Simulation summary

Compound	Space group	Case	Method	Result	measured
Na2GaAlO4	I-4	-	r²SCAN+D3(BJ)	formation energy -2.50 eV per atom	-
3C-SiC	F-43m	+1% biaxial strain in the (111) plane	WC	volume 10.5 Å³ per atom	unstrained SiC (F-43m): volume 10.35 Å³/atom (diffraction)
Sc3Ru2Ga	P4/mmm	-	r2SCAN meta-GGA	volume 17.1 Å³ per atom	-
Ga2Te3	I41md	-0.75% biaxial strain in the (001) plane	rev-vdW-DF2	computed band gap 0.97 eV	unstrained Ga2Te3 (sphalerite type, F-43m): band gap 1.1 eV
Na2TeI6	P-31m	-	HSE06+D3	volume 41.3 Å³ per atom	-
BaPdInSi2	I4mm	-	HSE06 hybrid DFT	computed band gap 0.00 eV	-
Hf2ZrNi4Sb4	I-42m	-	N12	formation energy -0.66 eV per atom	-
MgHg2Te3	Imm2	under an applied pressure of 6 GPa	DFT-LDA	volume 29.8 Å³ per atom	-
scheelite-type YVO4	-	-	PET-OMAD-S (machine-learned potential)	bulk modulus 150 GPa	bulk modulus 138 GPa (powder, high-pressure XRD)
CsHO	Cmc21	-	MACE-MPA-0 (machine-learned potential)	volume 20.3 Å³ per atom	-
SrIn4Bi2	C2/m	-	DFT (PBEsol)	lowest optical phonon at the zone centre (negative if imaginary) 39.32 cm⁻¹	-
Hf2S	P63/mmc	-0.75% biaxial strain in the (0001) plane	r2SCAN meta-GGA	lowest optical phonon at the zone centre (negative if imaginary) 78.36 cm⁻¹	-